DFT results

At the PET-OMAD-S (machine-learned potential) level, Ge₃C₅ (P4̄3m) shows a cell volume per atom of 10.1 Å³/atom.

At the PET-OMat-S (machine-learned potential) level, PdPtSi₂ (Pmc2₁) shows a cell volume per atom of 15.2 Å³/atom.

According to GGA-PBEsol, BaMnGe₂ (I4/mmm) has a cell volume per atom of 23.0 Å³/atom.

When CuInTe2 (I-42d) is measured, the volume is 29.33 Å³/atom (diffraction). At the r2SCAN meta-GGA level, CuInTe₂ (P3m1) shows a cell volume per atom of 30.2 Å³/atom.

In the lab, TiS2 (P-3m1) shows a volume of 18.96 Å³/atom (diffraction). According to PBE+D3(BJ), TiS₂ (P3̄m1) has a cell volume per atom of 17.9 Å³/atom.

At the PBE+U level, EuNd2FeGe2 (Pnma) shows a cell volume per atom of 25.9 Å³/atom.

In experiments on unstrained ZnS (4-layer polytype, P63mc), the volume is 19.81 Å³/atom (diffraction). At the PET-OMat-S+D3(BJ) (machine-learned potential) level, 4H-ZnS (biaxially strained by -1.6% in the (0001) plane) shows a cell volume per atom of 19.0 Å³/atom.

At the RPBE level, AuInSe₂ (I4/mcm) shows a cell volume per atom of 25.2 Å³/atom.

In the lab, Zr3Sn (Pm-3n) shows a volume of 22.31 Å³/atom (diffraction). At the MACE-MPA-0 (machine-learned potential) level, A15 Zr₃Sn (Pm3̄n) shows a cell volume per atom of 21.9 Å³/atom.

In experiments on CaTiSiO5 (C2/c), the volume is 11.43 Å³/atom (diffraction). At the rigid-ion Morse (force field) level, CaTiSiO₅ (C2/c) shows a cell volume per atom of 11.7 Å³/atom.

According to SevenNet-l3i5 (machine-learned potential), ScYAl2O6 (P-3m1) (+1.6% biaxial strain in the (11-20) plane) has a cell volume per atom of 11.5 Å³/atom.

According to AM05, zinc-blende AlP (F-43m) has a cell volume per atom of 20.7 Å³/atom.

In experiments on unstrained Cu3Se2 (P-421m), the volume is 17.54 Å³/atom (diffraction). At the PET-MAD-S 1.6 (machine-learned potential) level, Cu₃Se₂ (P4̄2₁m) (biaxially strained by +2% in the (001) plane) shows a cell volume per atom of 17.6 Å³/atom.

According to MACE-MPA-0 (machine-learned potential), antiperovskite MgCNi₃ (+0.8% strain applied along the [001] axis) has a cell volume per atom of 11.1 Å³/atom.

According to r2SCAN meta-GGA, WMo3N4 (P2/m) has a cell volume per atom of 10.0 Å³/atom.

According to PET-OMAD-S+D3(BJ) (machine-learned potential), GaBNP (P-6m2) has a cell volume per atom of 14.9 Å³/atom.

According to GFN1-xTB (tight binding), AlW₇ (Cmmm) has a cell volume per atom of 16.8 Å³/atom.

According to r2SCAN meta-GGA, Hg₂SSe (P3m1) has a cell volume per atom of 27.9 Å³/atom.

According to PBE+D3(BJ), Re2SSe3 (P3m1) has a cell volume per atom of 18.3 Å³/atom.

At the PET-OMat-S (machine-learned potential) level, AuCo₄GaS₈ (F4̄3m) (at a pressure of 2 GPa) shows a cell volume per atom of 16.0 Å³/atom.

According to GGA-PBEsol, TiPtSi₄ (Amm2) has a cell volume per atom of 14.0 Å³/atom.

As measured, unstrained GdVO4 (I41/amd) has a volume of 13.63 Å³/atom (diffraction). According to SevenNet-0 (machine-learned potential), zircon GdVO₄ (biaxially strained by -2% in the (001) plane) has a cell volume per atom of 13.9 Å³/atom.

Measurements on unstrained AgInW2O8 (P2/c) find a volume of 12.95 Å³/atom (diffraction). At the r2SCAN meta-GGA level, AgInW₂O₈ (P2/c) (biaxially strained by -2.4% in the (001) plane) shows a cell volume per atom of 12.3 Å³/atom.

At the MACE-MPA-0 (machine-learned potential) level, SnSi₇ (P2₁/m) shows a cell volume per atom of 22.0 Å³/atom.

According to PBE+D3(BJ), Hg₃S₂Te (C2) (biaxially strained by +1.2% in the (100) plane) has a cell volume per atom of 26.4 Å³/atom.

At the rev-vdW-DF2 level, SnPtS₂Se₂ (P2/m) shows a cell volume per atom of 22.6 Å³/atom.

At the MS2 level, MgHgSe2 (P-4m2) shows a cell volume per atom of 27.6 Å³/atom.

According to GFN1-xTB (tight binding), Nb₂S₃Se (P3m1) has a cell volume per atom of 16.5 Å³/atom.

According to PBE+U, Cs2Co2Zn4O7 (P42/mnm) has a cell volume per atom of 14.6 Å³/atom.

Measurements on MgTiO3 (R-3) find a volume of 10.25 Å³/atom (diffraction). According to rigid-ion Morse (force field), MgTiO₃ (R3m) has a cell volume per atom of 11.4 Å³/atom.

According to PET-MAD-S 1.6 (machine-learned potential), Al2PAs (R3m) has a cell volume per atom of 21.7 Å³/atom.

At the MACE-MPA-0 (machine-learned potential) level, TiCo₃O₆ (R3) shows a cell volume per atom of 10.1 Å³/atom.